Relaxed structures from a DFT study of Ni on Nb's site in Nb2O5 (C2/c)

They can include metastable forms and reference structures, such as a clean host or a free molecule. Learned potentials proposed many of the starting structures, and made any amorphous part.

A periodic cell (Nb47NiO120, charge -3, atomic moments summing to 2 μB), relaxed in r2SCAN:
168
Lattice="-12.7944 0 -0.0595 -3.5454 7.3394 -10.813 -3.5454 -7.3394 -10.813" pbc="T T T"
O -17.391 -0.43 -21.027
O -7.447 0.425 -20.261
O -10.259 -0.386 -19.611
O -12.799 0.262 -19.097
O -15.628 -0.3 -18.743
O -11.767 -2.099 -18.256
O -18.158 0.345 -18.245
Nb -9.968 -1.156 -17.609
Nb -6.384 -1.163 -17.601
O -8.181 -0.458 -17.574
Nb -12.802 1.249 -17.555
Nb -16.378 1.26 -17.631
O -14.582 1.976 -17.575
O -17.381 -2.094 -16.969
O -10.977 0.363 -16.92
O -17.38 2.809 -16.948
O -7.099 -2.729 -16.418
O -13.481 -0.288 -16.377
O -7.107 2.151 -16.403
O -9.968 -2.181 -16.081
O -16.37 0.275 -16.077
O -9.948 2.711 -16.028
O -12.475 -2.842 -15.569
O -6.095 -0.378 -15.524
O -12.479 2.099 -15.524
O -8.869 -4.456 -14.908
Nb -10.65 -3.716 -14.904
Nb -7.09 -3.708 -14.885
O -15.298 -2.009 -14.932
Nb -17.071 -1.262 -14.929
Nb -13.498 -1.331 -14.85
O -8.896 0.453 -14.878
Nb -10.697 1.182 -14.864
Nb -7.116 1.164 -14.871
O -15.294 2.9 -14.885
Nb -17.086 3.62 -14.909
Nb -13.523 3.665 -14.849
O -5.294 -2.813 -14.213
O -11.696 -0.366 -14.248
O -5.301 2.069 -14.202
O -11.667 4.506 -14.219
O -14.172 -4.629 -13.78
O -7.826 -2.187 -13.718
O -14.233 0.258 -13.724
O -7.814 2.722 -13.705
O -14.169 5.159 -13.67
O -17.051 -5.171 -13.394
O -10.63 -2.756 -13.363
O -17.07 -0.291 -13.384
O -17.067 4.597 -13.365
O -10.656 2.147 -13.32
O -13.16 -2.093 -12.881
O -6.782 -4.541 -12.842
O -6.809 0.349 -12.824
O -13.178 2.783 -12.834
O -6.79 5.253 -12.817
Nb -11.363 -6.075 -12.201
Nb -7.8 -6.067 -12.163
O -9.579 -5.342 -12.212
Nb -4.984 -3.612 -12.159
O -16.01 -2.885 -12.22
Nb -11.485 -1.266 -12.187
Nb -7.882 -1.192 -12.18
O -9.636 -0.496 -12.224
Nb -14.214 1.246 -12.197
Nb -5.004 1.243 -12.161
O -16.008 1.965 -12.204
Nb -11.381 3.704 -12.168
Nb -7.81 3.708 -12.168
O -9.589 4.428 -12.174
Nb -4.986 6.148 -12.158
Nb -14.32 -3.87 -12.062
Nb -14.213 6.231 -12.125
O -12.383 5.228 -11.551
O -12.35 -4.533 -11.532
O -6.014 -2.088 -11.506
O -12.414 0.352 -11.521
O -6.012 2.796 -11.51
O -14.919 -5.249 -11.088
O -14.941 4.592 -11.053
O -8.535 -2.728 -11.003
O -14.927 -0.292 -11.028
O -8.534 2.15 -11.021
O -8.523 7.062 -11.015
O -11.334 -7.051 -10.665
O -4.985 -4.616 -10.635
O -11.366 -2.175 -10.627
O -4.988 0.266 -10.625
O -11.37 2.714 -10.632
O -4.977 5.158 -10.627
O -7.532 -5.258 -10.161
O -13.898 -2.835 -10.166
O -13.901 2.072 -10.153
O -7.513 -0.373 -10.142
O -7.507 4.521 -10.131
Nb -5.559 -6.223 -9.482
O -10.305 -4.459 -9.475
Nb -12.109 -3.773 -9.473
Nb -8.513 -3.761 -9.483
O -3.918 -2.004 -9.462
Nb -14.917 -1.3 -9.503
Nb -5.71 -1.297 -9.477
O -10.308 0.44 -9.482
Nb -12.096 1.163 -9.497
Nb -8.527 1.166 -9.482
O -3.922 2.894 -9.463
Nb -14.928 3.622 -9.519
Nb -5.709 3.625 -9.461
O -10.321 5.379 -9.52
Nb -12.172 6.121 -9.504
Nb -8.552 6.08 -9.475
Ni -14.86 -6.168 -9.363
O -13.065 -5.275 -8.815
O -6.729 -2.82 -8.815
O -13.117 -0.379 -8.845
O -6.723 2.071 -8.824
O -13.117 4.508 -8.838
O -2.845 -4.613 -8.318
O -9.247 -2.179 -8.309
O -2.846 0.265 -8.297
O -9.243 2.725 -8.343
O -2.846 5.158 -8.305
O -5.702 -0.292 -7.951
O -12.094 2.147 -7.958
O -5.689 -5.179 -7.921
O -12.093 -2.741 -7.95
O -5.687 4.593 -7.924
O -14.608 -2.088 -7.479
O -14.615 2.794 -7.467
O -8.243 -4.55 -7.43
O -8.215 0.355 -7.446
Nb -6.38 -3.699 -6.788
Nb -2.837 -3.68 -6.81
O -4.63 -2.913 -6.759
Nb -12.795 -1.211 -6.8
Nb -9.213 -1.211 -6.776
O -11.016 -0.482 -6.786
Nb -6.407 1.246 -6.778
Nb -2.831 1.245 -6.76
O -4.62 1.973 -6.777
Nb -12.812 3.71 -6.813
Nb -9.237 3.697 -6.796
O -11.021 4.423 -6.801
O -13.828 0.347 -6.152
O -7.438 -2.113 -6.121
O -7.429 2.791 -6.144
O -9.948 2.139 -5.666
O -9.972 -2.721 -5.593
O -3.56 -0.286 -5.596
O -12.801 -2.178 -5.251
O -12.803 2.715 -5.281
O -6.39 0.263 -5.247
O -2.53 -2.808 -4.675
O -8.913 -0.362 -4.726
O -2.526 2.076 -4.718
O -5.341 -1.995 -4.064
Nb -7.145 -1.281 -4.082
Nb -3.562 -1.276 -4.061
O -11.735 0.445 -4.108
Nb -13.52 1.172 -4.107
Nb -9.96 1.216 -4.086
O -1.743 -0.368 -3.384
O -8.114 2.069 -3.446
O -4.25 0.264 -2.881
O -7.104 -0.296 -2.546
O -9.619 0.367 -2.051
O -12.46 -0.454 -1.436
O -2.448 0.355 -0.679

A periodic cell (Nb47NiO120, charge -1), relaxed in r2SCAN with forces of up to 0.16 eV/Å left:
168
Lattice="-12.7944 0 -0.0595 -3.5454 7.3394 -10.813 -3.5454 -7.3394 -10.813" pbc="T T T"
O -17.452 -0.291 -20.944
O -7.258 0.53 -20.262
O -10.197 -0.368 -19.635
O -12.76 0.279 -19.097
O -15.613 -0.289 -18.733
O -18.156 0.402 -18.373
O -11.75 -2.083 -18.255
Nb -9.958 -1.169 -17.6
Nb -6.379 -1.16 -17.611
O -8.165 -0.449 -17.595
Nb -12.773 1.245 -17.552
Nb -16.334 1.271 -17.624
O -14.565 1.998 -17.606
O -17.38 -2.068 -16.99
O -17.372 2.802 -16.969
O -10.976 0.357 -16.904
O -7.092 -2.712 -16.425
O -13.488 -0.284 -16.371
O -7.104 2.147 -16.427
O -9.946 -2.174 -16.071
O -16.371 0.281 -16.094
O -9.942 2.704 -16.035
O -12.466 -2.828 -15.558
O -6.082 -0.356 -15.556
O -12.475 2.104 -15.519
O -8.87 -4.449 -14.91
Nb -10.655 -3.717 -14.898
Nb -7.093 -3.708 -14.898
O -15.301 -2.005 -14.93
Nb -17.076 -1.268 -14.93
O -8.897 0.457 -14.867
Nb -7.113 1.174 -14.881
O -15.285 2.904 -14.895
Nb -17.076 3.616 -14.925
Nb -13.509 3.663 -14.851
Nb -13.503 -1.323 -14.848
Nb -10.696 1.178 -14.842
O -5.293 -2.811 -14.219
O -11.704 -0.378 -14.209
O -5.306 2.075 -14.213
O -11.682 4.532 -14.204
O -14.201 -4.676 -13.695
O -7.822 -2.186 -13.719
O -14.225 0.251 -13.717
O -7.82 2.727 -13.717
O -14.193 5.186 -13.662
O -17.05 -5.173 -13.398
O -10.645 -2.758 -13.351
O -17.07 -0.286 -13.395
O -17.065 4.594 -13.386
O -10.671 2.169 -13.318
O -6.77 -4.537 -12.85
O -13.193 -2.162 -12.828
O -6.808 0.345 -12.835
O -13.188 2.805 -12.83
O -6.787 5.244 -12.836
Nb -11.338 -6.077 -12.197
Nb -7.767 -6.074 -12.164
O -9.552 -5.35 -12.193
Nb -4.976 -3.619 -12.166
O -15.985 -2.928 -12.201
Nb -11.474 -1.266 -12.18
Nb -7.862 -1.197 -12.182
O -9.646 -0.524 -12.196
Nb -5.004 1.249 -12.165
Nb -14.216 1.252 -12.196
O -16.006 1.969 -12.21
Nb -11.401 3.735 -12.159
Nb -7.818 3.705 -12.176
O -9.602 4.434 -12.171
Nb -4.989 6.137 -12.174
Nb -14.229 6.243 -12.14
Nb -14.278 -3.854 -12.036
O -12.336 -4.538 -11.522
O -6.011 -2.094 -11.512
O -12.414 0.338 -11.519
O -6.012 2.8 -11.514
O -12.417 5.275 -11.504
O -8.519 -2.751 -11.007
O -14.932 -0.291 -11.037
O -8.532 2.153 -11.024
O -14.932 4.646 -11.021
O -8.502 7.065 -11.014
O -14.876 -5.256 -10.93
O -11.332 -7.045 -10.656
O -4.958 -4.62 -10.639
O -11.367 -2.191 -10.605
O -4.984 0.263 -10.633
O -11.381 2.725 -10.64
O -4.969 5.171 -10.627
O -13.902 2.076 -10.162
O -7.46 -5.269 -10.138
O -13.883 -2.827 -10.14
O -7.509 -0.377 -10.142
O -7.502 4.528 -10.136
Nb -5.484 -6.213 -9.471
O -10.289 -4.471 -9.466
Nb -8.478 -3.774 -9.49
Nb -12.068 -3.748 -9.489
O -3.911 -2.009 -9.459
Nb -14.917 -1.287 -9.51
Nb -5.702 -1.29 -9.475
O -10.307 0.449 -9.482
Nb -12.092 1.164 -9.496
Nb -8.519 1.169 -9.486
O -3.911 2.905 -9.468
Nb -14.915 3.622 -9.518
Nb -5.702 3.626 -9.464
O -10.319 5.418 -9.499
Nb -12.153 6.137 -9.495
Nb -8.522 6.087 -9.476
Ni -14.779 -6.106 -9.304
O -13.122 -5.315 -8.873
O -6.711 -2.83 -8.813
O -13.112 -0.382 -8.84
O -6.718 2.072 -8.824
O -13.12 4.54 -8.838
O -2.753 -4.677 -8.355
O -9.226 -2.202 -8.306
O -2.837 0.265 -8.294
O -9.238 2.725 -8.331
O -2.866 5.172 -8.302
O -12.097 2.162 -7.965
O -5.645 -5.183 -7.949
O -12.101 -2.775 -7.94
O -5.695 -0.292 -7.947
O -5.686 4.595 -7.925
O -14.614 -2.105 -7.474
O -14.616 2.812 -7.475
O -8.198 -4.562 -7.423
O -8.211 0.352 -7.446
Nb -6.391 -3.68 -6.772
Nb -2.822 -3.683 -6.812
O -4.602 -2.945 -6.794
Nb -12.8 -1.202 -6.803
Nb -9.214 -1.21 -6.789
O -11.015 -0.491 -6.805
Nb -6.408 1.252 -6.778
Nb -2.83 1.26 -6.765
O -4.619 1.977 -6.78
Nb -12.804 3.719 -6.816
Nb -9.229 3.705 -6.793
O -11.014 4.431 -6.798
O -13.828 0.348 -6.157
O -7.418 -2.114 -6.118
O -7.427 2.797 -6.134
O -9.957 -2.715 -5.587
O -3.563 -0.28 -5.601
O -9.947 2.166 -5.629
O -12.801 -2.176 -5.259
O -12.811 2.727 -5.282
O -6.393 0.268 -5.244
O -2.533 -2.826 -4.752
O -8.912 -0.361 -4.731
O -2.526 2.08 -4.727
O -5.332 -1.994 -4.079
Nb -7.127 -1.27 -4.078
Nb -3.549 -1.277 -4.078
O -11.729 0.454 -4.117
Nb -13.516 1.175 -4.114
Nb -9.946 1.197 -4.081
O -1.739 -0.376 -3.407
O -8.12 2.075 -3.432
O -4.231 0.261 -2.881
O -7.082 -0.288 -2.541
O -9.603 0.364 -2.039
O -12.471 -0.436 -1.442
O -2.411 0.359 -0.675

A periodic cell (Nb47NiO120, charge +1), relaxed in r2SCAN with forces of up to 0.17 eV/Å left:
168
Lattice="-12.7944 0 -0.0595 -3.5454 7.3394 -10.813 -3.5454 -7.3394 -10.813" pbc="T T T"
O -17.427 -0.326 -20.878
Ni -18.27 1.121 -19.972
O -10.191 -0.35 -19.676
O -12.727 0.316 -19.163
O -15.573 -0.289 -18.715
O -11.745 -2.059 -18.279
O -18.087 0.345 -18.255
O -8.139 -0.429 -17.67
Nb -9.937 -1.162 -17.609
Nb -6.372 -1.199 -17.57
Nb -16.283 1.264 -17.578
Nb -12.737 1.293 -17.625
O -14.526 2.034 -17.629
O -17.357 -2.09 -16.957
O -17.347 2.795 -16.966
O -10.966 0.379 -16.946
O -13.508 -0.25 -16.502
O -7.103 -2.719 -16.417
O -7.097 2.148 -16.422
O -9.928 -2.143 -16.076
O -9.932 2.743 -16.065
O -16.313 0.287 -16.043
O -12.456 -2.765 -15.58
O -12.463 2.116 -15.562
O -6.06 -0.364 -15.533
Nb -13.488 -1.212 -14.965
O -8.888 -4.421 -14.896
Nb -10.673 -3.692 -14.904
Nb -7.096 -3.724 -14.887
O -15.259 -1.979 -14.905
Nb -17.056 -1.265 -14.915
O -8.885 0.463 -14.891
Nb -10.666 1.221 -14.886
Nb -7.096 1.176 -14.882
O -15.267 2.913 -14.912
Nb -17.062 3.614 -14.934
Nb -13.49 3.66 -14.884
O -5.284 -2.817 -14.215
O -11.684 -0.344 -14.236
O -5.285 2.072 -14.217
O -11.68 4.552 -14.227
O -14.198 0.308 -13.777
O -14.244 -4.649 -13.668
O -7.805 -2.161 -13.727
O -7.813 2.723 -13.725
O -14.186 5.183 -13.685
O -17.07 -5.193 -13.383
O -10.665 -2.694 -13.37
O -17.056 -0.293 -13.373
O -10.658 2.191 -13.351
O -17.088 4.588 -13.399
O -13.194 -2.041 -12.929
O -13.174 2.817 -12.852
O -6.803 5.253 -12.862
O -6.797 -4.532 -12.845
O -6.778 0.37 -12.837
Nb -11.375 -6.1 -12.189
Nb -7.819 -6.097 -12.219
O -9.602 -5.337 -12.196
Nb -4.986 -3.622 -12.195
Nb -14.116 -3.506 -12.243
O -15.967 -2.992 -12.157
Nb -7.767 -1.182 -12.193
Nb -11.322 -1.144 -12.206
O -9.565 -0.435 -12.154
Nb -14.192 1.265 -12.221
Nb -4.973 1.278 -12.166
O -15.978 1.988 -12.217
Nb -11.395 3.747 -12.165
Nb -7.82 3.708 -12.19
O -9.597 4.445 -12.187
Nb -5.018 6.138 -12.191
Nb -14.234 6.208 -12.163
O -12.388 0.363 -11.56
O -12.561 -4.617 -11.505
O -5.993 -2.063 -11.532
O -6 2.817 -11.521
O -12.411 5.28 -11.507
O -14.9 -0.313 -11.077
O -8.519 -2.724 -11.025
O -8.527 2.169 -11.025
O -14.925 4.643 -11.022
O -8.508 7.073 -11.039
O -15.539 -5.788 -10.721
O -11.453 -2.217 -10.72
O -11.375 2.73 -10.652
O -11.339 -7.04 -10.645
O -5.034 -4.553 -10.63
O -4.973 0.292 -10.63
O -4.973 5.199 -10.628
O -13.975 -2.909 -10.184
O -13.894 2.076 -10.175
O -7.5 4.535 -10.151
O -7.482 -5.258 -10.104
O -7.494 -0.358 -10.137
O -3.582 -6.632 -9.907
Nb -5.756 -6.081 -9.509
O -10.319 -4.428 -9.521
Nb -12.131 -3.756 -9.515
Nb -8.546 -3.673 -9.475
O -3.914 -1.989 -9.466
Nb -14.928 -1.274 -9.525
Nb -5.697 -1.247 -9.467
O -10.305 0.452 -9.502
Nb -12.092 1.178 -9.499
Nb -8.52 1.186 -9.491
O -3.908 2.914 -9.464
Nb -14.91 3.622 -9.513
Nb -5.696 3.638 -9.477
O -10.313 5.393 -9.517
Nb -12.158 6.122 -9.464
Nb -8.544 6.069 -9.503
O -13.115 -0.385 -8.876
O -13.109 -5.332 -8.833
O -6.714 -2.8 -8.823
O -6.718 2.091 -8.82
O -13.105 4.519 -8.826
O -2.745 -4.779 -8.281
O -9.243 -2.163 -8.322
O -2.841 0.274 -8.321
O -9.241 2.732 -8.328
O -2.835 5.182 -8.301
O -12.109 -2.751 -7.997
O -12.089 2.147 -7.957
O -5.662 -5.187 -7.945
O -5.692 -0.276 -7.926
O -5.689 4.617 -7.94
O -8.175 -4.503 -7.457
O -14.61 -2.12 -7.508
O -14.612 2.807 -7.474
O -8.218 0.371 -7.439
Nb -2.804 -3.7 -6.804
Nb -6.393 -3.59 -6.773
O -4.586 -2.944 -6.823
Nb -12.824 -1.197 -6.822
Nb -9.249 -1.159 -6.781
O -11.034 -0.464 -6.823
Nb -6.41 1.278 -6.774
Nb -2.838 1.261 -6.781
O -4.621 1.993 -6.773
Nb -12.796 3.707 -6.803
Nb -9.225 3.728 -6.803
O -11.013 4.44 -6.795
O -13.837 0.346 -6.173
O -7.422 -2.065 -6.119
O -7.429 2.828 -6.125
O -9.948 -2.694 -5.609
O -3.568 -0.291 -5.633
O -9.948 2.206 -5.606
O -12.802 -2.175 -5.285
O -12.809 2.715 -5.27
O -6.41 0.301 -5.234
O -2.532 -2.835 -4.771
O -8.929 -0.338 -4.748
O -2.535 2.078 -4.732
O -5.346 -1.986 -4.097
Nb -7.123 -1.25 -4.08
Nb -3.544 -1.288 -4.111
O -11.732 0.46 -4.13
Nb -13.52 1.171 -4.114
Nb -9.955 1.203 -4.081
O -1.767 -0.377 -3.44
O -8.153 2.125 -3.417
O -4.283 0.275 -2.939
O -7.12 -0.267 -2.532
O -9.635 0.37 -2.045
O -12.482 -0.498 -1.525
O -2.439 0.381 -0.735

A periodic cell (Nb47NiO120, charge -2, atomic moments summing to 1 μB), relaxed in r2SCAN:
168
Lattice="-12.7944 0 -0.0595 -3.5454 7.3394 -10.813 -3.5454 -7.3394 -10.813" pbc="T T T"
O -17.376 -0.413 -21.03
O -7.298 0.536 -20.264
O -10.202 -0.366 -19.633
O -12.768 0.273 -19.102
O -15.63 -0.285 -18.759
O -18.18 0.405 -18.36
O -11.75 -2.086 -18.263
Nb -9.958 -1.159 -17.611
Nb -6.376 -1.155 -17.624
O -8.165 -0.448 -17.599
Nb -16.369 1.275 -17.649
Nb -12.795 1.252 -17.56
O -14.586 1.991 -17.623
O -17.379 -2.069 -16.999
O -17.382 2.816 -16.966
O -10.975 0.361 -16.923
O -7.094 -2.71 -16.431
O -13.488 -0.28 -16.382
O -7.113 2.17 -16.411
O -9.952 -2.17 -16.08
O -16.377 0.287 -16.112
O -9.943 2.706 -16.041
O -12.468 -2.828 -15.572
O -6.084 -0.353 -15.562
O -12.476 2.099 -15.533
O -8.867 -4.446 -14.916
Nb -10.65 -3.714 -14.909
Nb -7.09 -3.699 -14.9
O -15.302 -2 -14.947
Nb -17.077 -1.256 -14.946
Nb -13.503 -1.324 -14.856
O -8.893 0.453 -14.884
Nb -10.696 1.173 -14.868
Nb -7.114 1.179 -14.882
O -15.283 2.9 -14.9
Nb -17.073 3.62 -14.92
Nb -13.511 3.669 -14.855
O -5.292 -2.799 -14.228
O -11.702 -0.376 -14.231
O -5.297 2.074 -14.213
O -11.658 4.512 -14.226
O -14.195 -4.662 -13.728
O -7.823 -2.181 -13.723
O -14.23 0.251 -13.728
O -7.809 2.728 -13.713
O -14.162 5.162 -13.674
O -17.043 -5.162 -13.401
O -10.638 -2.758 -13.362
O -17.067 -0.282 -13.405
O -17.053 4.598 -13.377
O -10.649 2.149 -13.334
O -6.769 -4.529 -12.852
O -13.183 -2.134 -12.862
O -6.807 0.349 -12.836
O -13.171 2.781 -12.843
O -6.779 5.259 -12.825
Nb -11.339 -6.077 -12.203
Nb -7.771 -6.063 -12.158
O -9.554 -5.34 -12.201
Nb -4.979 -3.606 -12.169
O -15.991 -2.903 -12.217
Nb -11.486 -1.274 -12.19
Nb -7.872 -1.187 -12.186
O -9.647 -0.517 -12.212
Nb -14.209 1.248 -12.204
Nb -4.998 1.249 -12.171
O -16 1.967 -12.213
Nb -11.373 3.704 -12.174
Nb -7.801 3.715 -12.175
O -9.582 4.43 -12.181
Nb -4.971 6.148 -12.17
Nb -14.201 6.232 -12.131
Nb -14.301 -3.869 -12.045
O -12.372 5.232 -11.553
O -12.343 -4.538 -11.533
O -6.011 -2.083 -11.516
O -12.41 0.336 -11.526
O -6 2.804 -11.516
O -14.927 4.599 -11.054
O -14.898 -5.25 -10.978
O -8.524 -2.741 -11.008
O -14.927 -0.289 -11.037
O -8.522 2.155 -11.026
O -8.497 7.07 -11.019
O -11.314 -7.046 -10.668
O -4.97 -4.604 -10.642
O -11.374 -2.192 -10.618
O -4.984 0.268 -10.637
O -11.363 2.707 -10.643
O -4.958 5.174 -10.625
O -13.891 -2.824 -10.159
O -13.893 2.068 -10.163
O -7.475 -5.26 -10.141
O -7.508 -0.374 -10.147
O -7.492 4.529 -10.138
Nb -5.504 -6.205 -9.475
O -10.303 -4.467 -9.478
Nb -12.091 -3.759 -9.492
Nb -8.498 -3.766 -9.489
O -3.917 -1.997 -9.466
Nb -14.919 -1.289 -9.51
Nb -5.709 -1.288 -9.479
O -10.299 0.441 -9.487
Nb -12.085 1.161 -9.499
Nb -8.517 1.173 -9.488
O -3.91 2.9 -9.469
Nb -14.912 3.615 -9.529
Nb -5.697 3.631 -9.467
O -10.301 5.396 -9.528
Nb -12.165 6.124 -9.517
Nb -8.534 6.085 -9.482
Ni -14.828 -6.091 -9.317
O -13.153 -5.293 -8.881
O -13.107 -0.38 -8.85
O -6.722 -2.821 -8.818
O -6.715 2.076 -8.828
O -13.113 4.516 -8.847
O -2.849 -4.557 -8.314
O -9.235 -2.193 -8.313
O -2.836 0.275 -8.302
O -9.237 2.725 -8.339
O -2.852 5.172 -8.317
O -12.107 -2.769 -7.951
O -5.693 -0.285 -7.953
O -12.09 2.154 -7.964
O -5.664 -5.17 -7.946
O -5.68 4.596 -7.927
O -14.609 -2.064 -7.474
O -14.612 2.808 -7.474
O -8.222 -4.553 -7.43
O -8.208 0.353 -7.449
Nb -6.391 -3.677 -6.781
Nb -2.842 -3.641 -6.79
O -4.636 -2.898 -6.756
Nb -12.803 -1.2 -6.805
Nb -9.217 -1.208 -6.789
O -11.014 -0.484 -6.81
Nb -6.406 1.253 -6.782
Nb -2.829 1.258 -6.766
O -4.617 1.98 -6.781
Nb -12.804 3.718 -6.825
Nb -9.23 3.706 -6.8
O -11.013 4.434 -6.811
O -13.82 0.357 -6.157
O -7.427 -2.108 -6.122
O -7.425 2.8 -6.144
O -9.96 -2.718 -5.6
O -3.55 -0.274 -5.599
O -9.944 2.161 -5.646
O -12.795 -2.174 -5.261
O -6.388 0.269 -5.251
O -12.803 2.732 -5.287
O -2.522 -2.798 -4.685
O -8.912 -0.36 -4.737
O -2.521 2.088 -4.728
O -5.33 -1.986 -4.069
Nb -7.13 -1.277 -4.084
Nb -3.55 -1.262 -4.062
O -11.727 0.453 -4.122
Nb -13.511 1.183 -4.115
Nb -9.947 1.205 -4.086
O -1.731 -0.36 -3.394
O -8.116 2.08 -3.446
O -4.233 0.275 -2.879
O -7.086 -0.284 -2.552
O -9.6 0.361 -2.054
O -12.446 -0.448 -1.443
O -2.407 0.367 -0.679

A periodic cell (Nb47NiO120, atomic moments summing to 0.8 μB), relaxed in r2SCAN with forces of up to 0.13 eV/Å left:
168
Lattice="-12.7944 0 -0.0595 -3.5454 7.3394 -10.813 -3.5454 -7.3394 -10.813" pbc="T T T"
O -17.456 -0.294 -20.933
O -7.27 0.516 -20.235
O -10.206 -0.371 -19.637
O -12.759 0.3 -19.129
O -15.614 -0.28 -18.737
O -18.155 0.406 -18.363
O -11.759 -2.078 -18.258
Nb -9.96 -1.166 -17.598
Nb -6.382 -1.165 -17.606
O -8.168 -0.45 -17.587
Nb -16.323 1.276 -17.618
Nb -12.761 1.283 -17.596
O -14.558 2.018 -17.622
O -17.378 -2.065 -16.986
O -17.368 2.807 -16.973
O -10.982 0.368 -16.922
O -7.094 -2.71 -16.422
O -13.509 -0.265 -16.444
O -7.099 2.155 -16.432
O -9.952 -2.163 -16.064
O -16.36 0.285 -16.091
O -9.941 2.721 -16.052
O -12.471 -2.799 -15.561
O -6.074 -0.351 -15.556
O -12.477 2.108 -15.541
O -8.876 -4.428 -14.897
Nb -10.662 -3.704 -14.897
Nb -7.089 -3.706 -14.895
O -15.283 -1.983 -14.914
Nb -17.071 -1.264 -14.927
Nb -13.495 -1.256 -14.919
O -8.892 0.467 -14.876
Nb -10.681 1.201 -14.87
Nb -7.104 1.184 -14.888
O -15.282 2.909 -14.907
Nb -17.072 3.623 -14.928
Nb -13.506 3.662 -14.873
O -5.283 -2.809 -14.214
O -11.696 -0.362 -14.222
O -5.299 2.081 -14.215
O -11.687 4.541 -14.219
O -14.219 -4.65 -13.689
O -7.808 -2.171 -13.721
O -14.211 0.277 -13.744
O -7.816 2.725 -13.717
O -14.202 5.189 -13.678
O -17.053 -5.177 -13.395
O -10.666 -2.721 -13.356
O -17.058 -0.282 -13.391
O -17.067 4.603 -13.392
O -10.671 2.183 -13.338
O -13.198 -2.102 -12.863
O -6.771 -4.533 -12.843
O -6.785 0.354 -12.84
O -13.185 2.814 -12.842
O -6.788 5.247 -12.841
Nb -11.342 -6.104 -12.207
Nb -7.782 -6.078 -12.163
O -9.573 -5.343 -12.194
Nb -14.16 -3.624 -12.178
Nb -4.987 -3.647 -12.159
O -15.968 -2.979 -12.154
Nb -11.366 -1.183 -12.19
Nb -7.799 -1.193 -12.182
O -9.59 -0.464 -12.175
Nb -14.206 1.263 -12.209
Nb -4.987 1.265 -12.166
O -15.991 1.985 -12.216
Nb -11.397 3.742 -12.166
Nb -7.815 3.71 -12.179
O -9.6 4.439 -12.178
Nb -4.993 6.142 -12.17
Nb -14.235 6.228 -12.154
O -12.454 -4.591 -11.512
O -5.99 -2.091 -11.514
O -12.398 0.352 -11.54
O -6.006 2.807 -11.514
O -12.421 5.279 -11.51
O -14.918 -0.291 -11.054
O -8.511 -2.736 -11.025
O -8.528 2.163 -11.021
O -14.934 4.643 -11.025
O -8.509 7.065 -11.02
O -14.886 -5.361 -10.917
O -11.338 -7.048 -10.66
O -11.393 -2.205 -10.673
O -4.936 -4.635 -10.631
O -4.974 0.276 -10.635
O -11.379 2.732 -10.649
O -4.971 5.175 -10.624
O -13.899 -2.83 -10.155
O -13.898 2.078 -10.169
O -7.449 -5.258 -10.138
O -7.493 -0.366 -10.14
O -7.503 4.531 -10.137
Nb -5.503 -6.22 -9.458
O -10.301 -4.446 -9.505
Nb -8.486 -3.756 -9.507
Nb -12.093 -3.744 -9.498
O -3.905 -1.996 -9.458
Nb -14.918 -1.272 -9.516
Nb -5.692 -1.268 -9.465
O -10.306 0.452 -9.495
Nb -12.09 1.179 -9.494
Nb -8.517 1.176 -9.487
O -3.912 2.905 -9.465
Nb -14.917 3.621 -9.52
Nb -5.701 3.632 -9.464
O -10.326 5.415 -9.499
Nb -12.16 6.131 -9.489
Nb -8.528 6.084 -9.481
Ni -14.789 -6.124 -9.271
O -13.13 -5.312 -8.859
O -13.11 -0.37 -8.852
O -6.706 -2.812 -8.821
O -6.718 2.082 -8.818
O -13.124 4.539 -8.839
O -2.762 -4.676 -8.355
O -9.227 -2.189 -8.329
O -2.837 0.274 -8.301
O -9.242 2.723 -8.325
O -2.865 5.164 -8.295
O -12.094 -2.756 -7.965
O -12.09 2.168 -7.962
O -5.651 -5.176 -7.947
O -5.683 -0.279 -7.933
O -5.691 4.603 -7.924
O -14.605 -2.102 -7.484
O -14.612 2.809 -7.475
O -8.194 -4.529 -7.444
O -8.208 0.357 -7.445
Nb -6.378 -3.652 -6.787
Nb -2.813 -3.676 -6.813
O -4.592 -2.926 -6.797
Nb -12.801 -1.191 -6.808
Nb -9.22 -1.204 -6.804
O -11.015 -0.478 -6.812
Nb -6.41 1.265 -6.774
Nb -2.835 1.265 -6.768
O -4.62 1.988 -6.771
Nb -12.806 3.722 -6.81
Nb -9.234 3.712 -6.794
O -11.019 4.439 -6.795
O -13.826 0.355 -6.161
O -7.414 -2.097 -6.123
O -7.431 2.811 -6.123
O -9.953 -2.711 -5.605
O -3.56 -0.277 -5.604
O -9.953 2.183 -5.613
O -12.798 -2.171 -5.272
O -12.81 2.731 -5.278
O -6.398 0.281 -5.239
O -2.531 -2.82 -4.757
O -8.917 -0.356 -4.747
O -2.526 2.084 -4.727
O -5.332 -1.992 -4.08
Nb -7.119 -1.275 -4.091
Nb -3.542 -1.273 -4.08
O -11.728 0.458 -4.116
Nb -13.516 1.175 -4.115
Nb -9.941 1.178 -4.089
O -1.745 -0.37 -3.411
O -8.139 2.098 -3.426
O -4.242 0.268 -2.884
O -7.101 -0.283 -2.549
O -9.623 0.369 -2.052
O -12.476 -0.44 -1.444
O -2.421 0.364 -0.679
